crystal; space group; system; functional; remark; result; expt.
Na5Np3O12; P-62m, hexagonal; -; r2SCAN meta-GGA; -; proportion of the equilibrium crystal habit covered by {0001} faces 0.0 %; -
beta-V2O5; P21/m, monoclinic; -; r2SCAN+D4; -; average volume per atom 11.3 A^3/atom; V2O5 (Pmmn): volume = 12.91 Å³/atom (diffraction)
Ga3AlN4; Pm; Sb on Al's site; the study of a defect in HSE06 (with r2SCAN's lattice and size correction); -; "HSE06 donor ionization energy 0.95 eV; depth of the deepest CTL from the closest band edge (HSE06 hybrid functional) 1.02 eV"; -
BaGa2Se2S2; Cccm, orthorhombic; -; r2SCAN+rVV10; -; enthalpy of formation -1.33 eV atom⁻¹; -
TlThN(001) surface; P4/nmm, tetragonal; -; r2SCAN meta-GGA; -; specific surface energy 0.85 J/m2; -
AgCdGaSe3; Cm; -; r2SCAN+rVV10; -; theoretical E_g (direct) 0.29 eV; -
Ba7MgRu16O48; P31m, trigonal; -; r2SCAN meta-GGA; -; average volume per atom 14.8 A^3/atom; -
Lu6In5SbO18; Cm; -; r2SCANh; -; "theoretical E_g (direct) 2.38 eV; density ρ 8.28 g/cc; formation energy ΔE_cp relative to the most competing phases 81 meV/atom"; -
Hf3SnO8; P-1, triclinic; -; r2SCAN meta-GGA; without LO-TO splitting; highest Γ-point phonon frequency 783 1/cm; -
Sr2NiTeO6; P-1; -; HSE06 hybrid DFT; -; "theoretical E_g (direct) 3.98 eV; density ρ 6.14 g/cc; formation energy ΔE_cp relative to the most competing phases -26 meV/atom"; "Sr2NiTeO6 (C2/m): optical gap = 3.71 eV (from a Tauc plot for direct transitions, at 298 K, by diffuse reflectance, on a powder); Sr2NiTeO6 (monoclinic distorted perovskite, C2/m): density = 6.15 g/cm³ (X-ray density, X-ray diffraction)"
Ag8Al7HfTe16; I-4, tetragonal; -; HSEsol; -; magnetization M 0.03 μB per atom; -
Pu2O2Te; I4/mmm, tetragonal; -; r2SCAN meta-GGA; -; enthalpy of formation -2.92 eV atom⁻¹; -
PtGaO4; I41md, tetragonal; -; HSE06 hybrid DFT; without spin-orbit coupling; "electron complexity factor (HSE06) 0.9; m_e* (HSE06, lightest direction) 0.91 mₑ; largest principal electron effective mass (HSE06) 3.01 mₑ; min[E_CB2(k) − E_CB1(k)] for k near the CBM (HSE06) 0.69 eV; assured n-type complexity factor calculated with the HSE06 hybrid functional 0.9; assured electron density-of-states effective mass (HSE06) 1.11 mₑ"; -
Ba3V4O13; C2/c, monoclinic; face: (3 1 1); a learned potential, on slabs that it relaxed and DFT didn't; -; "area-weighted surface energy of the Wulff shape (MLIP-relaxed slabs, no DFT relaxation) 0.59 J/m2; surface area share of the dominant form in the equilibrium morphology (slabs relaxed by ML potential, not DFT) 29 %; Wulff shape flatness (MLIP-relaxed slabs, no DFT relaxation) 1.24; equilibrium crystal shape (ECS) elongation from MLFF-relaxed slabs without DFT relaxation 1.05; ECS sphericity from MLFF-relaxed slabs without DFT relaxation 0.91; relative area of the {311} form in the equilibrium morphology (slabs optimised with a machine-learning force field, not by DFT) 10 %"; -
α-TiAu; -; -; RPA on RPBE's orbitals, for r2SCAN's lowest face; -; E_surf (RPA) 1.89 J/m2; -
Co2AlB2; Cmmm, orthorhombic; -; r2SCAN meta-GGA; -; bulk modulus B 229 GPa; -